Simulation summary

At the MS2 level, rutile germanium oxide shows a cell parameter a of 4.405 angstrom and a cell length c of 2.862 angstrom. In the lab, it shows a = 4.396 Å (298 K, X-ray powder diffraction).

According to r2SCAN meta-GGA, cotunnite (lead dichloride) has an atomisation energy per atom of 3.20 eV per atom. Experimentally, it has a cohesive energy of 191 kcal/mol (298 K).

At the evGW0 level, chalcopyrite silver aluminum diselenide (on the r2SCAN structure) shows a computed smallest direct band-gap energy E_g,dir of 2.77 eV. Experiment gives it a band gap of 2.55 eV.

At the DFT (PBE) level, AlB2-type TaB2 (P6/mmm) shows a cell volume per atom of 9.2 Å³ per atom. When it is measured, the volume is 8.93 Å³/atom (diffraction).